First-principles data

TaNb3AsP3 in C2 was studied in r2SCAN, where its formation energy equals -0.99 eV/atom.

Within HSE06, Cs₂Ag₂TiTe₄ in No. 3 is found to have a calculated energy band gap of 1.56 eV.

A zinc dopant on a cadmium site in a sheet of CdBr₂ (1 in every 12 substituted) was studied in SG4, where its ionisation energy equals 7.03 eV.

TiW7 in P4/mmm was studied in PBEsol+DMFT, where its highest long-lived on-site d-electron moment in the paramagnetic (PM) phase equals 0.048 μB and its maximum equal-time d-shell moment equals 1.583 μB.

Pb4Cd2O4BrCl3 in P1 was studied in r2SCAN+rVV10, where its formation energy equals -1.42 eV/atom.

Within mBEEF, NiAlS₂(110) surface in No. 122 (thickness t = 5.5 Å) is found to have a maximum atom-resolved spin moment of 0.940 μB.

Within EAM (force field), Ti₃MoAlCo in No. 38 is found to have a speed of sound (shear waves, polycrystal) of 2.447 km s⁻¹ and an elastic Debye temperature θ_D of 324.3 K.

SrTi₄O₈ in No. 166 was studied in r2SCAN, where its density of states within about 0.4 eV of the Fermi energy equals 0.575 states/eV per atom.

Within HSE06, CsPbAs in No. 160 is found to have a formation energy of -0.39 eV/atom.

Within r2SCAN+rVV10+SOC, Cu₄InSb in No. 216 is found to have a calculated E_gap (HOMO-LUMO) of 0.000 eV.

A rhenium dopant on a molybdenum site (site 1 of 3) in WMo₃S₆Te₂ in No. 156 (1 in every 9 substituted) was studied in HSE06, where its calculated E_gap (HOMO-LUMO) equals 0.000 eV.

A slab model of the (110) surface of CdSnSb₂ (≈14 Å thick, Sb → Bi substitution at the outermost Sb sites) was studied in HSEsol, where its calculated smallest valence-to-conduction band gap at the same k-point equals 0.896 eV.

Ba₃Pb₅ in No. 63 was studied in LDA, where its density of states within about 0.4 eV of the Fermi energy equals 0.498 states/eV per atom.

Neutral carbon on the silicon site (site 1 of 3) in TiSi₅C₆ in No. 146 (calculated in a cell of 48 atoms) was studied in HSE06 (remark: doubtful: the cell isn't fully relaxed), where its calculated largest E_g near the Fermi energy equals 2.708 eV and its calculated E_gap (HOMO-LUMO) equals 2.708 eV.

Within HISS, a neutral oxygen vacancy (3-fold site) in BiTaO₄ in No. 30 (calculated in a cell of 24 atoms) is found to have a calculated E_gap (HOMO-LUMO) of 2.385 eV.

A neutral Al vacancy (13-fold site) in RhZn2Al6 in P31m (27-atom cell) was studied in r2SCAN+D3(BJ), where its density of states within about 0.4 eV of the Fermi energy equals 0.331 states/eV per atom.

A magnesium dopant on a scandium site in ScGaAlN₃ in No. 36 (1 in every 4 substituted) was studied in PBEsol (remark: doubtful), where its substitution energy E_sub equals 3.42 eV.

Within r2SCAN, Cs₄RhO₄(010) surface in No. 12 (thickness t = 13.2 Å) is found to have an electron affinity (EA) of 2.67 eV.

Within SG4, a neutral tin vacancy in SnGe₇ in No. 115 (supercell of 32 atoms, under germanium-rich conditions) (remark: doubtful: it includes the strain energy of another functional's geometry) is found to have a formation energy of 2.20 eV.

Neutral interstitial hydrogen in TaNb₂Mo₅ in No. 139 (pure-element reservoirs, 32-atom supercell) was studied in vdW-DF2 (remark: doubtful: it includes the strain energy of another functional's geometry), where its formation energy equals 0.59 eV.

ZrSc17As6P9S3 in P1 was studied in HISS, where its density of states within about 0.4 eV of the Fermi energy equals 0.178 states/eV per atom.

Within HISS, a bromine dopant on a carbon site (next to 6 Zr) in Al₄Zr₂C₅ in No. 12 (1 in every 15 substituted) is found to have a density of states within about 0.4 eV of the Fermi energy of 0.111 states/eV per atom.

Within PBEsol, Co₄Ni₃(110) surface in No. 71 (thickness t = 8.0 Å) is found to have a vacuum work function of 5.18 eV.

A niobium dopant on a vanadium site (site 2 of 8) in V₂IrCoGe₂ in No. 6 (1 in every 16 substituted) was studied in HSE06, where its substitution energy E_sub equals -0.21 eV.

Ta substituting for Y in delafossite YCuO2 in R-3m (1 in 7) was studied in r2SCAN (remark: doubtful: the moment doesn't fit the electron count, so bands are partly filled on this k-mesh), where its cell spin magnetic moment equals 1.478 μB and its maximum atom-resolved spin moment equals 0.797 μB.

Within optB86b-vdW, a slab model of the (101̄0) surface of CdO (≈13 Å thick, O → Se substitution at the outermost O sites) is found to have a vacuum work function of 5.09 eV.

Within vdW-DF-C09, In₂Ga₅GeP₂Sb₆ in No. 8 (middle dopant–dopant configuration) (remark: doubtful: it includes the strain energy of another functional's geometry) is found to have a pairwise interaction energy ΔE_int (positive = repulsive) of -0.228 eV.

PtAu₂(112̄0) surface in No. 164 (thickness t = 5.7 Å) was studied in r2SCAN, where its surface formation energy equals 1.43 J/m^2.

Within optB88-vdW, a neutral iridium vacancy (site 2 of 3) in La₄Ir₃Cu in No. 25 (calculated in a cell of 32 atoms) is found to have a density of states within about 0.4 eV of the Fermi energy of 0.636 states/eV per atom.

InSb₂Se(100) surface in No. 2 (thickness t = 8.0 Å) was studied in LDA (remark: doubtful: it includes the strain energy of another functional's geometry), where its surface formation energy equals 0.52 J/m^2.

BaSbSe₂F in No. 14 was studied in SevenNet-0+D3(BJ) (machine-learned potential) (remark: without LO-TO splitting), where its highest Γ-point phonon frequency equals 271 cm-1.

Measurements on bulk InSbSe3 (Pnma) find a band gap of 0.92 eV (optical measurement). InSbSe₃(100) surface in No. 62 (thickness t = 5.0 Å) was studied in HLE17, where its calculated energy band gap equals 0.88 eV.